DFT results

Within DFT-r2SCAN, orthorhombic Mg5Sc [Cmmm] is found to have a magnetic moment of 0.00 μB/atom.
Within DFT-r2SCAN, tetragonal GaSb3Zr2 [P-4m2] is found to have a magnetic moment of 0.00 μB/atom.
hexagonal MoTe2 [P63/mmc] was studied in HSE06+D3, where its magnetic moment equals 0.00 μB/atom.
Within DFT-HSE06, monoclinic NaO3RbTi [C2/c] is found to have a magnetic moment of 0.00 μB/atom.
Within DFT-r2SCAN, La2In3Sn3 [Pmmm] is found to have a magnetic moment of 0.00 μB/atom.
rhombohedral O8Ru2Sr [R-3] was studied in DFT-r2SCAN, where its magnetic moment equals 0.18 μB/atom.
Within r2SCAN+U, monoclinic ordered In1.75Ga0.25V2O7 [C2] (remark: the magnetic order is undecided) is found to have a magnetic moment of 0.18 μB/atom.
hexagonal IO6RbSn [P6322] was studied in DFT-HSE06, where its magnetic moment equals 0.00 μB/atom.
Within DFT-r2SCAN, orthorhombic Gd3NiSi2 [Pnma] is found to have a magnetic moment of 3.72 μB/atom. In the lab, it shows a net moment of 3.6 μB/atom (by magnetisation measurements, on an annealed sample).
monoclinic ordered Bi2Te2.5S0.5 [Cm] was studied in HSE06+D3, where its magnetic moment equals 0.00 μB/atom.
Within DFT-r2SCAN, monoclinic AgLu12O48Y11 [Cm] (remark: the magnetic order is undecided) is found to have a magnetic moment of 0.03 μB/atom.
Within DFT-r2SCAN, monoclinic La2MgO6Rh [P21/c] (remark: the magnetic order is undecided) is found to have a magnetic moment of 0.10 μB/atom.
orthorhombic Ca2Cu2Rh [Immm] was studied in DFT-r2SCAN, where its magnetic moment equals 0.00 μB/atom.
Within DFT-r2SCAN, ZrAgBe [Cmcm] is found to have a magnetic moment of 0.00 μB/atom.
triclinic Cd7GeS8Se8Zn8 [P1] was studied in DFT-r2SCAN, where its magnetic moment equals 0.00 μB/atom.
cubic Ga15N16P [Im-3m] was studied in r2SCANh, where its magnetic moment equals 0.00 μB/atom.
Within DFT-r2SCAN, Hf3Co2Au3 [P-62m] is found to have a magnetic moment of 0.00 μB/atom.
MnTa2O6 [P42/mnm] was studied in DFT-HSE06, where its magnetic moment equals 0.00 μB/atom.
monoclinic Mo2O9Zn3 [P21/m] was studied in DFT-HSE06, where its magnetic moment equals 0.00 μB/atom.
K2ZrGe2O7 [C2/c] was studied in DFT-HSE06, where its magnetic moment equals 0.00 μB/atom.
tetragonal LaN5Th4 [I4/m] was studied in DFT-r2SCAN, where its magnetic moment equals 0.00 μB/atom.
monoclinic ordered CuInSe1.5S0.5 [C2] was studied in DFT-r2SCAN, where its magnetic moment equals 0.00 μB/atom.
monoclinic ordered Cd0.2Zn0.8O [Cc] was studied in DFT-r2SCAN, where its magnetic moment equals 0.00 μB/atom.
PtIn [P63/mmc] was studied in DFT-r2SCAN, where its magnetic moment equals 0.00 μB/atom.
triclinic In31S32Te16Ti [P1] was studied in r2SCAN+rVV10, where its magnetic moment equals 0.00 μB/atom.
hexagonal CaSnZn [P63/mmc] was studied in r2SCAN+rVV10, where its magnetic moment equals 0.00 μB/atom.
Within DFT-HSE06, orthorhombic CaO5V2 [Pmmn] is found to have a magnetic moment of 0.00 μB/atom.
orthorhombic S3Sc2 [Fddd] was studied in DFT-HSE06, where its magnetic moment equals 0.00 μB/atom.
monoclinic CaCuGa [C2/m] was studied in DFT-r2SCAN, where its magnetic moment equals 0.00 μB/atom.
monoclinic Ba2N5W2 [C2/m] was studied in DFT-r2SCAN, where its magnetic moment equals 0.00 μB/atom.
monoclinic Cs2FHg [C2/m] was studied in r2SCAN+rVV10, where its magnetic moment equals 0.00 μB/atom.
Within DFT-r2SCAN, rhombohedral Al8F48Sc7W [R-3] (remark: the magnetic order is undecided) is found to have a magnetic moment of 0.05 μB/atom.